Crystal, Space group, System, Functional, Remark, Result, measured
rhombohedral perovskite AlBiO3, -, uniaxial strain ∥ [0001]: -2.4%, vdW-DF2, -, computed smallest direct gap 3.134 eV, -
zinc blende Si0.5Ge0.5, -, [110]–[001] shear strain: +1.12%, HSE06@PBE, -, computed smallest direct gap 2.428 eV, -
hexagonal GaN, -, at 5 GPa, GGA-PBE, -, lattice constant a 3.190 Å; lattice constant c 5.196 Å; density 6.074 g/cm³; mean distance to the nearest neighbour 1.950 Å; shortest distance from N to its first shell of neighbours 1.950 Å; longest distance from N to its first shell of neighbours 1.957 Å, "GaN (P63mc) at ambient pressure: a = 3.189, c = 5.185 Å (300 K), density = 6.1 g/cm³ (298 K)"
monoclinic ordered Mg0.5Hg0.25Zn0.25Te, #8, -, PET-OMat-S (machine-learned potential), -, lowest optical phonon at the zone centre (negative if imaginary) 25.69 cm⁻¹, -
trigonal ordered Mg0.5Cd0.5Se0.75Te0.25, #156, -, GGA-PBE, -, hole mass (harmonic mean over directions) 0.419 m_e, -
Co, Fm-3m, -, WC, -, density of states within about 0.2 eV of the Fermi level 1.133 states/eV per atom; mean Fermi velocity 3.785 10⁵ m/s; spin polarisation near the Fermi level -73.26 %; largest spin moment on one atom 1.672 μB; shear modulus (Hill average) 109.6 GPa; Young's modulus (Hill average) 286.3 GPa, "Young's modulus = 199.7 GPa (β (fcc), 298 K); Co (P63/mmc): shear modulus = 80 GPa (298 K); Co (cubic close-packed (fcc), nanocrystalline, Fm-3m): ordered moment = 1.8 μB (film, 21.6 nm, for Co, 300 K, SQUID magnetometry)"
tetragonal Ga2GeSe2Te2, #119, -, r²SCAN, -, energy of formation -0.14 eV per atom, -
Ga3Al2P5, R3m, on the lattice of Ga3Al2As5, HSE, -, computed band gap 2.13 eV, -
trigonal As2Cd2Sr, #164, biaxially strained by -2.4% in the (0001) plane, revPBE, -, computed smallest direct gap 0.372 eV, -
tetragonal Al2LaO6Y, #121, biaxially strained by -2% in the (001) plane, GGA-PBE, doubtful, hole mass (harmonic mean over directions) 0.971 m_e, -
orthorhombic Ca2O6SnTi, #25, -, r²SCAN, -, lowest optical phonon at the zone centre (negative if imaginary) 67.81 cm⁻¹, -
orthorhombic Al6Ni, #63, -, MACE-MPA-0 (machine-learned potential), -, volume 15.3 Å³ per atom, -
tetragonal ordered Hf1.5Zr0.5CN, #139, biaxially strained by -0.75% in the (001) plane, GGA-PBEsol, -, "density of states within about 0.2 eV of the Fermi level 0.220 states/eV per atom; energy relative to the unstrained cell 2.912 meV/atom; mean in-plane stress, positive in tension -5.143 GPa", -
orthorhombic Ag3Pd, #65, -, DFT-LDA, -, computed band gap 0.00 eV, -
orthorhombic ordered Ga0.5Al0.5P0.5As0.5, #25, uniaxial strain ∥ [010]: -2.4%, GGA-PBEsol, -, mean electron mass 0.32 electron masses, -
C54-Si2Ti, -, "(001) plane strained biaxially by +2.25%, remaining dimensions unchanged", GGA-PBE, -, mean distance to the nearest neighbour 2.560 Å; shortest distance from Ti to its first shell of neighbours 2.574 Å; longest distance from Ti to its first shell of neighbours 2.842 Å, -